Within MACE-MPA-0 (machine-learned potential), HfNbO4 (P-4m2) is found to have a c11 of 354.8 GPa, a c12 of 249.4 GPa, a c13 of 90.13 GPa, a c33 of 287.3 GPa and a c44 of -53.24 GPa.
Within DFT-PBEsol, Zn4S2SeTe (R3m) is found to have a formation energy from the elements of -0.58 eV atom⁻¹.
TiCrC (R3m, No. 160) was studied in DFT-PBE, where its c44 equals -12.17 GPa, its intraband plasma frequency ωp (isotropic average) equals 3.382 eV, its basal-plane Drude plasma energy ħω_p equals 3.400 eV, its Drude plasma energy ħω_p along the c axis equals 3.347 eV, its ρ × λ (directional average) equals 11.43 10⁻¹⁶ Ω m² and its ρλ figure of merit for basal-plane transport equals 10.86 10⁻¹⁶ Ω m².
Within MS2, In2BSb3 (P-3m1, No. 164) is found to have a DOS within ~0.2 eV of EF of 0.439 states/eV per atom.
SrCaHf2O6 (I-42m) was studied in DFT-r2SCAN, where its formation energy from the elements equals -3.62 eV atom⁻¹.
A sheet of SnCdSe2 (on the lattice of SnHgSe2) was studied in DFT (LDA) (remark: doubtful), where its EA equals 4.10 eV.
Within PET-OMat-S (machine-learned potential), LaAlTa2S8 (Cm, No. 8) (-3% isotropic strain within the (001) plane) is found to have a V/N of 23.4 Å³ per atom.
CoSi (Pmmn) was studied in DFT-PBEsol, where its density of states at the Fermi level equals 0.688 states/eV per atom, its mean Fermi velocity ⟨vF⟩ equals 2.650 10⁵ m/s, its spin polarisation in the vicinity of the Fermi level equals 15.65 % and its maximum site-projected spin moment equals 0.371 μ_B.
Within DFT-PBEsol, In2Ga2PAs3 (Pm, No. 6) is found to have a lowest ω_opt(Γ) (< 0 if imaginary) of 40.26 cm^-1.
Within DFT-PBEsol, B32 lithium aluminide (-1% isotropic strain within the (111) plane) is found to have a V/N of 15.5 Å³ per atom.
Experimentally, unstrained SnO (P4/nmm) has a volume of 17.48 Å³/atom (diffraction). Within r²SCAN+rVV10, tetragonal stannous oxide (-1.5% isotropic strain within the (001) plane) is found to have a V/N of 16.6 Å³ per atom.
Within DFT-PBEsol, BaSrZr2O6 (Amm2) (-1.5% uniaxial strain along [010]) is found to have an effective mass of electrons of 0.50 m₀.
Within GW (G₀W₀@PBE), MgPbO2 (P4/nmm, No. 129) (uniaxial strain ε = +0.8% along [001]) is found to have a theoretical minimum direct energy gap of 2.784 eV.
PbHgTe2 (R-3m) was studied in vdW-DF-cx (remark: without LO-TO splitting), where its top zone-centre optical mode equals 113 cm^-1.
AlWN2 (P-3m1) was studied in PET-OMat-S (machine-learned potential), where its isotropic shear modulus μ (Hill approximation) equals 198.4 GPa, its E_Hill equals 490.5 GPa, its c11 equals 558.8 GPa, its c12 equals 178.0 GPa, its c13 equals 151.4 GPa and its c33 equals 720.8 GPa.
WMoN2 (P63/mmc, No. 194) was studied in DFT (LDA), where its lowest ω_opt(Γ) (< 0 if imaginary) equals 82.73 cm^-1.